Calculated properties

Task: estimate the rVV10 result for AlGa (P4/mmm) (at 2 GPa).
Answer: cell volume per atom 17.1 A^3/atom

Task: estimate the PBEsol result for AlGa₂P₃ (I-4m2).
Answer: cell volume per atom 20.2 A^3/atom

Q: What does MACE-MPA-0+D3(BJ) (machine-learned potential) give for zirconium germanate (ZrGeO₄) (P-42₁m)?
A: The cell volume per atom is 11.3 A^3/atom.
When ZrGeO4 (I41/a) is measured, the volume is 10.41 Å³/atom (diffraction).

Q: What does PBEsol give for Pb₂Zn₂Se₃Te (Pm)?
A: The cell volume per atom is 27.9 A^3/atom.